First-principles data

At the PBE level, Ga (Cmce) shows a volume of 20.5 Å³/atom. When Ga (Cmce) is measured, the volume is 19.59 Å³/atom (diffraction).
According to PET-OMat-S (machine-learned potential), A15 Mo3Os has a volume of 15.5 Å³/atom. When Mo3Os (Pm-3n) is measured, the volume is 15.33 Å³/atom (diffraction).
At the r²SCAN level, TaVSi (P3m1, #156) shows a volume of 15.8 Å³/atom.
According to LAK, AlB2N2P (P3m1) has a volume of 9.7 Å³/atom.
According to PBEsol+D3, zinc-blende ZnS (F-43m, #216) has a volume of 19.1 Å³/atom. In the lab, it shows a volume of 19.84 Å³/atom (diffraction).
At the PBEsol level, Cr3Si-type V3Pt shows a volume of 13.4 Å³/atom. Experimentally, V3Pt (Pm-3n) has a volume of 13.95 Å³/atom (diffraction).
According to PBE, SiPt (Pmma, #51) has a volume of 14.7 Å³/atom. In the lab, SiPt (Pnma) shows a volume of 14.79 Å³/atom (diffraction).
At the PET-OMAD-S+D3(BJ) (machine-learned potential) level, Zn2SSe (P-4m2) (-2% biaxial strain in the (001) plane) shows a volume of 19.8 Å³/atom.
According to PBE, zinc-blende boron arsenide has a volume of 14.0 Å³/atom. In experiments on it, the volume is 13.63 Å³/atom (diffraction).
At the SevenNet-l3i5 (machine-learned potential) level, NaTaAs2 (R-3m, #166) shows a volume of 21.4 Å³/atom.
At the PBEsol level, γ-lithium metaborate (+1.5% biaxial strain in the (001) plane) shows a volume of 7.3 Å³/atom. In the lab, unstrained LiBO2 (P21/c) shows a volume of 9.26 Å³/atom (diffraction).
At the PBE level, NaCl-type barium sulfide shows a volume of 33.2 Å³/atom. Experiment gives it a volume of 32.58 Å³/atom (diffraction).
At the r²SCAN level, copper aluminum ditelluride (R-3m, #166) shows a volume of 28.6 Å³/atom.
At the PBE level, VNb2N3 (P-6m2) shows a volume of 10.2 Å³/atom.
According to revPBE+D3(BJ), ordered In0.5Al0.5N (R3m, #160) has a volume of 12.8 Å³/atom.
At the PBEsol level, diamond (carbon) (+1% biaxial strain in the (001) plane) shows a volume of 5.7 Å³/atom. Measurements on unstrained C (Fd-3m) find a volume of 5.67 Å³/atom (293 K, diffraction).